| formula | symmetry | system | method | remark | result | experiment |
|---|---|---|---|---|---|---|
| Ga2AlN3 | I-4m2 | uniaxial [110] strain of +1.6% | LAK | - | calculated smallest direct gap 3.073 eV | Ga2AlN3 (alloy, P63mc): band gap = 4.09 eV (film, photoluminescence peak) |
| Y2SiTe | I4_1/amd | - | MACE-MPA-0 (machine-learned potential) | - | elastic constant C44 25.69 GPa; Poisson's ratio (Hill average) 0.231; longitudinal speed of sound in a polycrystal 4.654 km/s; transverse speed of sound in a polycrystal 2.754 km/s; elastic Debye temperature 300.5 K | - |
| MoRh2Zn | P4/mmm | - | HISS | - | bulk modulus 248 GPa | - |
| Rb2MnI4 | I4/mmm | - | DFT (LDA) | doubtful: it includes the strain energy of another functional's geometry | energy of formation -1.2 eV per atom | - |
| δ′-NbN | P6_3/mmc | - | DFT-PBEsol | - | elastic Debye temperature 753.5 K | NbN (hexagonal epsilon-NbN, P63/mmc): Debye temperature = 738 K (ceramic, 300 K, from elastic constants, ultrasonic interferometry) |
| cubic MnZrF6 | - | +0.5% (001) biaxial strain | r²SCAN+rVV10 | - | largest spin moment on one atom 4.430 μB; energy relative to the unstrained cell 0.541 meV/atom; mean in-plane stress, positive in tension 0.981 GPa | - |
| Ag2CdGeSeTe3 | Cm | - | PET-MAD-S 1.6 (machine-learned potential) | without LO-TO splitting | top optical phonon 235 cm⁻¹ | - |
| α-quartz SiO2 | P3221 | -1% biaxial strain in the (0001) plane | DFT-HSE06 | - | calculated band gap 7.9 eV | unstrained SiO2 (quartz, P3121): band gap = 9.0 eV (approximate) |
| CoZn3Te4 | P-42m | - | DFT-PBEsol | - | elastic constant C44 30.38 GPa; highest zone-centre vibration of the computed cell 225.6 cm⁻¹; largest spin moment on one atom 1.937 μB; Poisson's ratio (Hill average) 0.306; longitudinal speed of sound in a polycrystal 3.738 km/s; transverse speed of sound in a polycrystal 1.978 km/s | - |
| IrRhPt10 | I4/mmm | +3% (001) biaxial strain | DFT-PBEsol | without LO-TO splitting | top optical phonon 203 cm⁻¹ | - |
| InGa4Bi5 | I-4m2 | - | DFT-PBEsol | - | lowest optical phonon at the zone centre (negative if imaginary) 22.83 cm⁻¹ | - |
| Hf2Ge | I4/mcm | -2% (001) biaxial strain | DFT-PBEsol | - | lowest optical phonon at the zone centre (negative if imaginary) 95.72 cm⁻¹ | - |
| AgAlS2 | P6_3/mmc | - | r²SCAN+D3(BJ)-ATM | - | volume 19 Å³ per atom | AgAlS2 (P3m1): volume = 18.14 Å³/atom (diffraction) |
| cinnabar-type HgSe | - | +1.5% (11-20) biaxial strain | r²SCAN+D3(BJ)-ATM | - | calculated band gap 1.2 eV | unstrained HgSe (F-43m): band gap = 0.0 eV (zero-gap material) |
| BaZrWO6 | P312 | - | CHGNet 0.3.0+D3(BJ) (machine-learned potential) | - | lowest optical phonon at the zone centre (negative if imaginary) 75.47 cm⁻¹ | - |
| Y4AsP2Te | Cmmm | - | MACE-MPA-0 (machine-learned potential) | - | bulk modulus 79 GPa | - |
| YScO4 | Cm | P = 3 GPa | PET-OMAD-S (machine-learned potential) | - | volume 11 Å³ per atom | - |
| CrPdFe4 | F-43m | - | DFT-HSE06 | - | energy of formation 0.1 eV per atom | - |
| SrCaSc2Sb2O2 | Pmm2 | - | rVV10 | - | volume 25 Å³ per atom | - |
| NaZr2BiTe2 | R-3m | - | DFT-HSE06 | - | calculated band gap 0.0 eV | - |
| PbS | P21/m | at 1.5 GPa | DFT-r2SCAN | - | volume 29 Å³ per atom | PbS (Fm-3m) at ambient pressure: volume = 25.91 Å³/atom (150 K, diffraction) |
| NaCrTiS4 | Cm | P = 5 GPa | TPSSh | - | calculated band gap 0.8 eV | - |
| Ag2GeS2Te | Cmc2_1 | +3% [010]/[001] shear strain | PET-MAD-S 1.6 (machine-learned potential) | without LO-TO splitting | top optical phonon 377 cm⁻¹ | - |
| ZnPbF6 | R-3 | - | DFT-r2SCAN | - | density 5.805 g/cm³; mean distance to the nearest neighbour 2.022 Å; lattice constant a 5.172 Å; lattice constant c 14.32 Å; mean distance from the Zn site to its 6 nearest neighbours 2.013 Å | a = 5.21, c = 14.15 Å |
| Zn4S3Se | Amm2 | - | DFT-r2SCAN | without LO-TO splitting | top optical phonon 324 cm⁻¹ | - |
| K4H2ClBr | P2/m | -1.5% (001) biaxial strain | DFT-r2SCAN | without LO-TO splitting | top optical phonon 636 cm⁻¹ | - |
| Au3Al | P-6m2 | - | DFT-PBEsol | - | calculated band gap 0.0 eV | - |
| CaNi3ZnAl | P2/m | -1% uniaxial strain along [100] | DFT-r2SCAN | - | volume 15 Å³ per atom | - |
| ScAgSe2 | C2/m | - | PBEsol on HSE06 bands + spin-orbit coupling | doubtful: a label or description may not fit the structure that was computed | electron mobility at 300 K (mean over directions) 40.16 cm²/(V s) | - |
| TiTaWMo | Pmmm | - | DFT-PBEsol | - | Poisson's ratio (Hill average) 0.387; longitudinal speed of sound in a polycrystal 4.732 km/s; transverse speed of sound in a polycrystal 2.033 km/s; elastic Debye temperature 271.6 K | - |
| BaAg2Te2 | P-3m1 | - | WC | - | hole mass (harmonic mean over directions) 0.189 m_e | - |
| MgHg4Te5 | R3m | - | PET-MAD-S 1.6 (machine-learned potential) | - | shear modulus (Hill average) 9.51 GPa; Young's modulus (Hill average) 26.32 GPa; elastic constant C11 55.21 GPa; elastic constant C12 31.03 GPa; elastic constant C13 26.45 GPa; elastic constant C33 60.56 GPa | - |